Simulation summary

Crystal & Space group & lab value & Theory & Result \\
\hline
CaSr$_{2}$O$_{3}$ & Fddd, no. 70 & - & r2SCAN & incompressibility 99 GPa \\
TiVAs2 & P-3m1 & - & r2SCAN & plasma frequency 2.28 eV; v$_{F}$,rms 2.51 ×10⁵ m/s; electrical resistivity times electron MFP 25.0 ×10⁻¹⁶ Ω m²; minimum unscreened plasma frequency 2.07 eV; maximum plasma energy ħω_p 2.38 eV; resistivity–mean free path product along the best axis 23.0 ×10⁻¹⁶ Ω m² \\
GaY$_{2}$Se & Cmcm, no. 63 & - & r2SCAN & real part of the dielectric constant at a wavelength of 633 nm 0.47; imaginary part of the relative permittivity at 633 nm 10 \\
Cs$_{2}$S$_{5}$ & P2$_{1}$2$_{1}$2$_{1}$, no. 19 & - & r2SCAN+rVV10 & avg. Bader vol. (Cs) 36.0 Å3; avg. Bader vol. (S) 29.2 Å3 \\
Ce4AuN4Br3 & Amm2 & - & r2SCAN & formation enthalpy -1.7 eV/atom \\
HfCrGe & P-62m & - & r2SCAN & main component V$_{zz}$ of the EFG tensor at Hf -7.44 ×10²¹ V/m²; EFG asymmetry parameter η at the Hf site 0.01; absolute value of eQV_zz/h at the hafnium nucleus 607 MHz; highest NQR transition frequency for Hf 130 MHz; main component V$_{zz}$ of the EFG tensor at Cr 0.63 ×10²¹ V/m²; EFG asymmetry parameter η at the Cr site 0.02 \\
Ga$_{5}$Rh$_{2}$Mg & Immm, no. 71 & - & r2SCAN & elastic stiffness C44 49.7 GPa; elastic stiffness C55 34.1 GPa; elastic stiffness C66 40.4 GPa \\
ZnSrBaSe$_{3}$ & Pnma, no. 62 & - & r2SCAN+rVV10 & absolute value of eQV_zz/h at the strontium nucleus 14.5 MHz; highest NQR transition frequency for Sr 2.31 MHz; main component V$_{zz}$ of the EFG tensor at Zn -1.78 ×10²¹ V/m²; EFG asymmetry parameter η at the Zn site 0.31; absolute value of eQV_zz/h at the zinc nucleus 5.26 MHz; highest NQR transition frequency for Zn 1.55 MHz \\
CuRhTe4 & P2/m & - & r2SCAN+rVV10 & plasma frequency 2.77 eV; v$_{F}$,rms 4.66 ×10⁵ m/s; electrical resistivity times electron MFP 31.5 ×10⁻¹⁶ Ω m²; minimum unscreened plasma frequency 1.83 eV; maximum plasma energy ħω_p 3.25 eV; resistivity–mean free path product along the best axis 25.0 ×10⁻¹⁶ Ω m² \\
CoHf & Cmcm, no. 63 & CoHf (Pm-3m): volume 15.84 Å³/atom (diffraction) & r2SCAN & volume 16 Å^3/atom \\
Pd$_{4}$MgBa$_{2}$Sb$_{3}$ & P$\bar{4}$m2, no. 115 & - & r2SCAN & maximum ρλ over the transport axes 53.9 ×10⁻¹⁶ Ω m² \\
C$_{5}$HBrClN$_{3}$S & P2$_{1}$/c, no. 14 & - & HSE06 & calculated band gap 2.8 eV \\
NaSi & C2/c & - & r2SCAN & 3p-projected electron count per Si site in the occupied bands 3.1; VBM-referenced center of mass of the occupied Si 3p partial DOS -2.07 eV \\
RbCdPuS3 & P21/m & - & r2SCAN+rVV10 & main component V$_{zz}$ of the EFG tensor at Rb -1.32 ×10²¹ V/m²; EFG asymmetry parameter η at the Rb site 0.43; absolute value of eQV_zz/h at the rubidium nucleus 4.25 MHz; highest NQR transition frequency for Rb 2.19 MHz; main component V$_{zz}$ of the EFG tensor at Cd 5.24 ×10²¹ V/m²; EFG asymmetry parameter η at the Cd site 0.91 \\
TaRh$_{2}$Si & Cmcm, no. 63 & - & r2SCAN & d$_{NN}$(Rh–Si) 2.39 Å; d$_{NN}$(Ta–Si) 2.67 Å \\
WIrP & Pnma & - & r2SCAN & formation enthalpy -0.3 eV/atom \\